Simulation summary

MACE-MPA-0 (machine-learned potential) run on Ga2Al2N2AsP (P2), neutral antisite Ga on the P sublattice (Ga_{P}), supercell size: 32 atoms, reference: pure elements (remark: doubtful: it relaxed to a cell whose proportions differ from the given one's by over 8%) finished: formation energy E_f = 0.59 eV
MACE-MPA-0 (machine-learned potential) run on RbO (Immm) finished: ΔH_f = -1.13 eV/atom; vs experiment: formation enthalpy -1.223 eV/atom (298 K)
DFT-PBEsol run on Cd2ZnS2Se (010) surface (Imm2), slab thickness = 18.2 Å finished: electron affinity (EA) = 4.44 eV
MACE-MPA-0 (machine-learned potential) run on W2MoReS8, sheet finished: ΔH_f = -0.73 eV/atom
PBE+D3(BJ) run on Na4AgCl5 (Immm), (100) surface, 6.0 Å film (remark: doubtful: it includes the strain energy of another functional's geometry) finished: E_surf = 0.51 J/m2
DFT (LDA) run on C (R-3m), two-dimensional (2D) nanosheet, 2 ML (remark: doubtful: the pseudopotential, basis or grid may have caused an error) finished: energy of cleavage = 0.29 J/m2
HSE06@PBE run on Sn2SSe (Pmc21), sheet, 1 layer finished: theoretical min. direct gap = 1.763 eV
DFT-PBEsol run on W2MoSi6 (C222), (001) surface, 6.6 Å film finished: work function Φ = 4.32 eV
optB86b-vdW run on chalcopyrite ZnGeAs2 (I-42d), (110) surface, 8.1 Å film finished: electron affinity (EA) = 4.68 eV; vs experiment: ZnGeAs2 (chalcopyrite, I-42d): electron affinity 4.2 eV
PBE+D3(BJ) run on Te6O11Br2 (Cmcm), S atom occupying a Br lattice site (S_{Br}), site fraction 1/4 finished: unit-cell edge length a = 11.68 angstrom, b = 6.898 angstrom, c-axis length = 15.68 angstrom, average distance from the dopant site to its 19 nearest neighbors = 3.527 angstrom, atomic volume change ΔΩ/Ω_0 = -0.324 %
DFT-PBE run on ilmenite-type LiTaO3 (11-20) surface, slab thickness = 5.3 Å finished: electron affinity (EA) = 3.00 eV
DFT-r2SCAN run on HfTiNbN3 (010) surface (Imm2), slab thickness = 4.4 Å finished: DOS within ~0.2 eV of E_F = 0.462 states/eV per atom
optB86b-vdW run on MnFePtCo (110) surface (P4mm), slab thickness = 8.0 Å (remark: doubtful: it includes the strain energy of another functional's geometry) finished: E_surf = 2.34 J/m2
DFT-PBE run on beta-LiPb (Pm-3m), (110) surface, 7.4 Å film finished: theoretical E_g = 0.00 eV
DFT (LDA) run on hexagonal ZnIn2S4 (P6_3mc) finished: theoretical min. direct gap = 0.196 eV; vs experiment: band gap 2.5 eV (hexagonal, powder, 300 K, UV-Vis diffuse reflectance)
DFT-PBEsol run on Ba2LaCu2TaO8 (P4/mmm) finished: DOS within ~0.4 eV of E_F = 0.158 states/eV per atom
PBEsol+SOC run on GeSe, sheet finished: valence band maximum below the vacuum level = 4.60 eV
DFT-PBEsol run on InAlO3 (P63/mmc), (10-10) surface, 5.6 Å film finished: valence band maximum below the vacuum level = 6.09 eV
PET-OMAD-S (machine-learned potential) run on Zn3Ag5 (Amm2) finished: Debye temperature Θ_D from the average sound velocity = 231.0 K
DFT-r2SCAN run on Ni3Sn (100) surface (Pmmn), slab thickness = 10.5 Å finished: theoretical E_g = 0.00 eV; vs experiment: bulk Ni3Sn (P63/mmc): band gap 0 eV (metallic, no gap)
r2SCAN+D3(BJ) run on BiSb5Te9 (Cm), two-dimensional (2D) nanosheet, number of layers: 1 finished: energy of cleavage = 0.32 J/m2
DFT-PBEsol run on Mg5Zn3S6SeTe (Cm) finished: atomic volume = 22.8 Å^3/atom
DFT-r2SCAN run on K2NiF4-type Cs2AgF4 (001) surface (I4/mmm), slab thickness = 22.2 Å finished: DOS within ~0.2 eV of E_F = 0.459 states/eV per atom
DFT (LDA) run on Ti2CN (R-3m), Pb atom occupying a Ti lattice site (Pb_{Ti}), site fraction 1/14 (remark: doubtful: it includes the strain energy of another functional's geometry) finished: substitution energy = 9.45 eV
DFT-PBEsol run on Ca2ZnCoSi4O12 (C2) finished: total magnetic moment per atom = 0.15 Bohr magnetons per atom
DFT-PBE run on Ga2AlAs3 (100) surface (Imm2), slab thickness = 8.1 Å finished: valence band maximum below the vacuum level = 5.11 eV
HSE06@PBE run on ferroelectric orthorhombic ZrO2 (100) surface, slab thickness = 8.0 Å (remark: doubtful: the cells may differ in a second way, such as a distortion that only some of them made, so their differences needn't come from the stated change) finished: theoretical min. direct gap = 5.589 eV; vs experiment: bulk ZrO2 (monoclinic, P21/c): smallest direct gap 5.3 eV (electron energy loss spectroscopy)
DFT-r2SCAN run on MoAl5 (P6322), Cd substituting for Al (site 2 of 3), 1 in 30 finished: DOS within ~0.4 eV of E_F = 0.222 states/eV per atom
DFT-r2SCAN run on NaBaP (10-10) surface (P-62m), slab thickness = 6.8 Å finished: valence band maximum below the vacuum level = 2.58 eV
PBE+D3(BJ) run on Li2Mg (Cmcm), Sn atom occupying a Mg lattice site (Sn_{Mg}), site fraction 1/12 (remark: doubtful: it includes the strain energy of another functional's geometry) finished: substitution energy = -1.65 eV
DFT-r2SCAN run on NbW4 (I4/mmm), neutral missing Nb atom (V_{Nb}), supercell of 25 atoms, under niobium-rich conditions finished: formation energy E_f = 5.06 eV
DFT-PBEsol run on MgCdSe2 (P3m1), (11-20) surface, 4.3 Å film finished: E_surf = 0.35 J/m2